First-principles data

| crystal | symmetry | system | theory | calculated widest gap near the Fermi level [eV] | calculated gap between filled and empty levels [eV] | experimental value |
|---|---|---|---|---|---|---|
| ordered In0.75Al0.25P0.75Sb0.25 | Cm, monoclinic | Te-on-Sb substitution, substituted fraction x = 1/4 | r²SCAN+SOC | 0.665 | 0.000 | - |
| LuSi2NbO8 | I-4, tetragonal | - | DD-r²SCANH | 5.044 | 5.044 | - |
| CdAs2 (cadmium arsenide) | I4_122, tetragonal | Bi-on-Cd substitution, substituted fraction x = 1/8 | DFT-HSE06 | 0.347 | 0.000 | undoped CdAs2 (tetragonal, I4122): band gap = 1.0 eV |
| BaHBr2 | P2/m | neutral O interstitial, 32-atom cell | TPSS | 5.038 | 5.038 | - |
| In2GaPAs2 | P1, triclinic | - | DFT-HSE06 | 0.917 | 0.917 | - |
| intermetallic Rb4Zn2PbSn | Amm2, orthorhombic | - | DSH | 0.878 | 0.878 | - |
| SrGa4O7 (strontium gallium oxide) | C2/c, monoclinic | Br-on-O substitution (site 4 of 4), substituted fraction x = 1/14 | DFT-HSE06 | 3.650 | 0.000 | - |
| trirutile MgBi2O6 | - | Nb-on-Bi substitution, substituted fraction x = 1/8 | SCAN0 | 2.292 | 2.292 | undoped MgBi2O6 (trirutile, P42/mnm): band gap = 1.66 eV (powder, UV-Vis diffuse reflectance) |
| In2Al5P4As3 | R3m, rhombohedral | neutral P-on-As antisite defect (site 1 of 3), 42-atom supercell | GW (G₀W₀@r²SCAN) | 1.389 | 1.389 | - |
| CuIrGeS4 | Imma, orthorhombic | Al-on-Ge substitution, substituted fraction x = 1/4 | optPBE-vdW | 0.606 | 0.000 | - |
| Ag3PO4 | P-1, triclinic | - | DFT-HSE06 | 1.770 | 1.770 | - |
| ordered Mg0.4Cd0.6S0.8Se0.2 | R3m, rhombohedral | Mn-on-Cd substitution (site 3 of 3), 16.7% Mn substitution | SCAN+rVV10 | 1.311 | 1.311 | - |
| AgSAsO | P2_1, monoclinic | neutral As-on-S antisite defect (site 1 of 2), 32-atom supercell | DFT-r2SCAN | 1.482 | 0.000 | - |
| Al6P5As | C222, orthorhombic | Hg-on-Al substitution (next to 1 As and 3 P), substituted fraction x = 1/24 | DFT-HSE06 | 1.942 | 0.000 | - |
| K2NaGaI4 (potassium sodium gallium iodide) | P2/m, monoclinic | - | ωB97X | 8.118 | 8.118 | - |
| TiS2 (titanium sulfide) | I4/m, tetragonal | neutral Ti-site vacancy, 36-atom supercell | DFT (LDA) | 0.581 | 0.581 | TiS2 (P-3m1): band gap = 0.3 eV (give or take 0.1, an indirect gap, at an unstated temperature, by angle-resolved photoemission, on a nearly stoichiometric sample) |